Simulation summary

## Ti4FeZn [P4/mmm]
HSE results
mean density of states in a window of roughly ±0.4 eV centred on EF: 0.493 states/eV per atom

## YPd2Si2, (100)-cut slab, approximately 8 Å thick, with Au on the outermost Pd sites
GGA-PBEsol results
avg. NN distance rNN: 2.506 Å
thickness t measured between outermost atomic centres: 6.481 Å
nearest-neighbour separation between a substitutional atom and the host film: 2.421 Å

## Ba3Au [R-3m]
GGA-PBEsol results
bulk modulus B0: 12 GPa

## Zr3Au2Zn4, (001) film, about 14 Å thick ({10-11} on the underlying hexagonal axes), with Cu for the outermost Zn
HSE12s results
mean density of states in a window of roughly ±0.2 eV centred on EF: 0.538 states/eV per atom

## Sn3SiGe4 [Cm], neutral Sn vacancy (site 1 of 6), 48-atom cell
BEEF-vdW results
remark: doubtful: a label or description may not fit the structure that was computed
mean density of states in a window of roughly ±0.4 eV centred on EF: 0.156 states/eV per atom

## Au8Ag3Al2 (010) surface [Cmmm], 22.4 Å thick
GGA-PBEsol results
E_vac − EF: 4.34 eV

## Ta8Nb5 [P-1], (100) surface, 15.7 Å film
r²SCAN results
E_vac − EF: 4.11 eV

## DyTl [Pm-3m], (110) surface, 8.0 Å film
GGA-PBEsol results
mean density of states in a window of roughly ±0.2 eV centred on EF: 4.138 states/eV per atom
spin polarization around the Fermi energy: -83.98 %
maximum local spin moment: 4.548 Bohr magnetons

## SrZnO2 [R-3m]
HSE results
volume per atom: 19.0 Å³/atom
lab value: SrZnO2 (Pnma): volume = 13.90 Å³/atom (diffraction)

## LuGaO3 [R-3c]
MACE-MPA-0 (machine-learned potential) results
highest Γ-point phonon frequency of the simulation cell: 684.3 cm⁻¹

## Cu2InAlTe4 (100) surface [I-42m], 15.2 Å thick
HISS results
theoretical lowest direct bandgap: 1.597 eV

## TiAuAl (11-20) surface [P63/mmc], 6.6 Å thick
HSE results
theoretical band gap: 0.00 eV

## BaCo2P2O8 [R-3], v_O^0 defect (4-fold site), periodic cell with 52 atoms
r²SCAN results
theoretical gap between the highest occupied and lowest unoccupied levels: 0.000 eV

## SrLaAuGe [F-43m]
GGA-PBEsol results
E_f: -0.71 eV per atom

## Au2Zn3 [P-3m1]
r²SCAN results
lattice constant a: 4.315 Å
lattice constant c: 5.318 Å

## RbFeO6I [P312], (11-20) surface, 5.0 Å film
GGA-PBEsol results
magnetic moment: 0.44 μ_B/atom

## perovskite CaNbO3 (001) surface, 8.2 Å thick
GGA-PBEsol results
mean density of states in a window of roughly ±0.2 eV centred on EF: 0.345 states/eV per atom

## Ga2SSe2 [Imm2], neutral Se-on-S antisite, 45-atom cell
HSE results
theoretical largest energy gap near the Fermi level: 2.227 eV
theoretical gap between the highest occupied and lowest unoccupied levels: 2.227 eV

## ZnS [P3m1], I substituting for S (site 6 of 8), 1 in 24
HSE results
theoretical largest energy gap near the Fermi level: 2.845 eV
theoretical gap between the highest occupied and lowest unoccupied levels: 0.000 eV
lab value: undoped ZnS (sphalerite, F-43m): band gap = 3.6 eV (at Γ)

## SrAg2GeS4 (001) surface [I222], 11.4 Å thick
r2SCAN+SOC results
CBM depth below vacuum: 3.72 eV

## Zn3Hg2Se2Te3 [Cm]
PET-OMAD-S (machine-learned potential) results
θD from the mean sound velocity: 183.5 K

## Cu3AsS4 [P-43m], Ir_Cu defect, sublattice concentration 1/12
HSE12 results
mean density of states in a window of roughly ±0.4 eV centred on EF: 0.133 states/eV per atom

## Pt4PdNi5 [P4/mmm]
MACE-MPA-0 (machine-learned potential) results
lowest zone-centre optic mode frequency (negative when imaginary): 46.92 cm⁻¹

## CsClF6 [R-3]
HSE results
lattice constant a: 7.940 Å
lattice constant c: 8.014 Å
volumetric mass density: 3.215 g/cm^3
avg. NN distance rNN: 1.950 Å
mean bond length at the Cl site for 6-fold coordination: 1.772 Å